Zn<sub>2</sub>RuH<sub>6</sub> [Fm-3m, no. 225]; r2SCAN meta-GGA; theoretical bandgap: 2.51 eV
Lu<sub>2</sub>Li<sub>2</sub>Rb<sub>2</sub>O<sub>5</sub> [P3m1, no. 156]; r2SCANh; ΔH<sub>f</sub>: -2.61 eV per atom
TaCuRb<sub>2</sub>S<sub>4</sub> [C2, no. 5]; an optimally tuned hybrid (PBE-based, with a spin-orbit correction); offset of the lowest direct gap above the band gap, calculated with the optimally tuned hybrid: 0.22 eV
Cu<sub>3</sub>Tl<sub>2</sub>O<sub>4</sub> [I4/mmm, no. 139]; r2SCAN meta-GGA (remark: the magnetic order is undecided); maximum local magnetic moment: 0.54 μ_B; net magnetization: 0.07 T; magnitude of the spin polarization at the Fermi level: 37 %; min(E<sub>non</sub>-FM) − E<sub>FM</sub>: -3 meV per magnetic atom
Si3P4 [I-42m], no spin; r2SCAN meta-GGA; bulk elastic modulus: 71 GPa
K3InBrCl3 [Pm-3m]; r2SCAN meta-GGA; mass per unit volume: 2.65 g cm⁻³; E<sub>hull</sub> (compound itself excluded from the hull): 33 meV atom⁻¹; cohesive energy per atom: 3.11 eV per atom
W2C [P-31m]; r2SCAN meta-GGA; shear modulus: 173 GPa; elastic modulus (E): 446 GPa; vs expt.: Young's modulus = 444 GPa (polycrystal, extrapolated to zero porosity from the density dependence)
Sn<sub>7</sub>Ni<sub>3</sub>Cs<sub>2</sub> [P6/mmm, no. 191]; r2SCAN meta-GGA; theoretical bandgap: 0.00 eV
Cu<sub>2</sub>CaS<sub>2</sub> [P-3m1, no. 164]; r2SCANh; ΔH<sub>f</sub>: -1.16 eV per atom
FeMnO<sub>2</sub> [P-3m1, no. 164]; r2SCAN+U+rVV10; ΔH<sub>f</sub>: -1.62 eV per atom
NiHPO<sub>4</sub>·3H<sub>2</sub>O [P1, no. 1]; r2SCAN+U+rVV10; theoretical smallest direct band-gap energy E<sub>g</sub>,dir: 4.60 eV
LiCo3Rh4 [Im-3m]; r2SCAN meta-GGA; min(E<sub>non</sub>-FM) − E<sub>FM</sub>: 206 meV per magnetic atom
RuK<sub>2</sub>Br<sub>6</sub> [I4/mmm, no. 139]; r2SCAN+rVV10; mass per unit volume: 4.12 g cm⁻³; E<sub>hull</sub> (compound itself excluded from the hull): -47 meV atom⁻¹; cohesive energy per atom: 3.06 eV per atom
GdBe2B4O8(BO3) [Pna21]; r2SCAN meta-GGA; theoretical bandgap: 4.66 eV
FePb<sub>2</sub>SbO<sub>6</sub> [C2/m, no. 12]; the learned potential PET-OMATPES, at its own relaxed structure and not DFT's; V<sub>0</sub> (MLIP-relaxed structure): 15.76 Å³/atom; MLIP formation energy (MLIP-relaxed structures): -1.419 eV per atom; machine-learned force field energy above the hull of competing phases at MLFF-optimised geometries: 76 meV atom⁻¹
Mg<sub>3</sub>Nd [R-3m, no. 166], spin-restricted; DFT (PBE); mass per unit volume: 3.40 g cm⁻³; N(E<sub>F</sub>): 0.92 per eV per atom